First-principles data

Crystal & Symmetry & Theory & Remark & Result & observed \\
\hline
CdSe2O5 & C2/c & HSE06 & - & calculated E$_g$ (direct) 4.70 eV; calculated energy gap including spin-orbit interaction 4.55 eV & - \\
triclinic AgTe$_2$F$_9$ & #2 & HSE06 & - & calculated E$_g$ (direct) 5.52 eV; calculated energy gap including spin-orbit interaction 5.28 eV; calculated SOC-corrected minimum direct gap 5.30 eV & - \\
CuIn5Se8 & C2 & HSE06 & - & calculated E$_g$ (direct) 1.04 eV; calculated energy gap including spin-orbit interaction 1.03 eV & CuIn5Se8 (P-42m): band gap = 1.32 eV (film); CuIn5Se8 (phase not stated): band gap = 1.15 eV \\
orthorhombic CsNdCdTe$_3$ & #63 & HSE06 & 4f levels left out & calculated E$_g$ (direct) 2.22 eV; calculated energy gap including spin-orbit interaction 1.90 eV; calculated SOC-corrected minimum direct gap 1.98 eV & - \\
tetragonal Ca$_2$SiO$_3$Cl$_2$ & #87 & HSE06 & - & calculated E$_g$ (direct) 6.84 eV; calculated energy gap including spin-orbit interaction 6.69 eV & - \\
thiospinel CoRh2S4 & Fd-3m & GW (G0W0 from r²SCAN) & - & calculated E$_g$ (direct) 0.66 eV; calculated energy gap including spin-orbit interaction 0.57 eV; quasi-particle pole strength at the valence band top 0.71; quasiparticle renormalization factor Z at the CBM 0.70 & - \\
La2MgMoO6 & P-1 & r²SCAN+U & - & calculated E$_g$ (direct) 1.57 eV & - \\
rhombohedral TbHI$_2$ & #160 & HSE06 & 4f levels left out & calculated E$_g$ (direct) 3.95 eV; calculated energy gap including spin-orbit interaction 3.48 eV; calculated SOC-corrected minimum direct gap 3.77 eV & - \\
monoclinic Ra$_2$Am(BO$_3$)$_2$ & #12 & HSE06 & - & calculated E$_g$ (direct) 0.79 eV & - \\
Li2CrSnF6 & P1 & HSE06 & - & calculated E$_g$ (direct) 4.02 eV; calculated energy gap including spin-orbit interaction 4.00 eV & - \\
tetragonal Tl$_2$VBr$_5$Cl & #107 & r²SCAN+U+rVV10 & - & calculated E$_g$ (direct) 0.75 eV; calculated energy gap including spin-orbit interaction 0.69 eV & - \\
CaRhSbO6 & P-31c & HSE06 & - & calculated E$_g$ (direct) 1.23 eV & - \\